First-principles data

* ordered CdS0.5Te0.5 (R-3m): LAK density of states within about 0.2 eV of the Fermi energy 0.170 states/eV per atom, Fermi-surface average of vF 4.305 10⁵ m/s
* ZnSiN2 (R3m), -3% isotropic strain within the (0001) plane: PBEsol unit cell dimension a 2.964 Å, lattice parameter c 15.73 Å, mass per unit volume 5.058 g/cm^3, mean nearest-neighbor separation 1.759 Å, minimum first-shell distance around N 1.641 Å, distance from N to its farthest first-shell neighbor 2.073 Å
* face-centered cubic Pd, external pressure of 2 GPa: r2SCAN room-temperature resistivity 9 uOhm cm [experiment: Pd (Fm-3m) at ambient pressure: resistivity 10.8 μΩ cm (293 K)]
* rock-salt NaF (Fm-3m), -2% uniaxial strain along [110]: PBEsol hole effective mass mh* harmonically averaged over directions 2.276 m_0, strain energy Es 1.193 meV per atom, uniaxial stress (tension positive) -1.536 GPa
* NiSi2 (Fm-3m), external pressure of 10 GPa: GFN1-xTB (tight binding) V/N 14 Å^3/atom [experiment: NiSi2 (Fm-3m) at ambient pressure: volume 13.17 Å³/atom (diffraction)]
* CdCN2 (R-3m): PBEsol elastic stiffness constant C33 265.4 GPa, elastic stiffness constant C44 11.63 GPa, isotropic Poisson ratio (VRH) 0.386, aggregate compressional wave velocity VP 5.199 km s⁻¹, vt (polycrystal) 2.241 km s⁻¹, Debye temperature from elastic constants 319.7 K
* antifluorite Rb2Se (Fm-3m), under biaxial strain of +1.5% in the (001) plane, other dimensions fixed: PBEsol calculated lowest direct band-gap energy E_dir 2.083 eV
* MgCaO2 (R-3m): rigid-ion Morse (force field) V/N 12 Å^3/atom
* Ca3GeAs (Pm-3m): PBE V/N 33 Å^3/atom
* RuO2 (P4_2/mnm), external pressure of 3 GPa: PBEsol basal-plane resistivity due to electron-phonon scattering at 300 K 37.81 uOhm cm, ρc (phonon-limited, 300 K) 39.52 uOhm cm, electron-phonon coupling parameter 0.897, mean free path of electrons at 300 K 4.405 nm [experiment: RuO2 (P42/mnm) at ambient pressure: resistivity 36 μΩ cm (along c, 295 K, AC four-probe); RuO2 (rutile, P42/mnm) at ambient pressure: resistivity 35 μΩ cm (single crystal, 295 K)]
* BaAu2 (P6/mmm), +1% biaxial strain in the (10-10) plane, other dimensions held: PBEsol electron-phonon coupling parameter 0.306, mean free path of electrons at 300 K 12.57 nm
* Sr2PI (R-3m): PBEsol lowest zone-center optical phonon frequency (negative if imaginary) 62.14 cm-1, average κL at 300 K 1.803 W/(m K), 300 K lattice thermal conductivity (LTC) transverse to the c axis 2.076 W/(m K), κph ∥ c at 300 K 1.256 W/(m K), directionally averaged lattice thermal conductivity at 300 K without isotope scattering 1.806 W/(m K)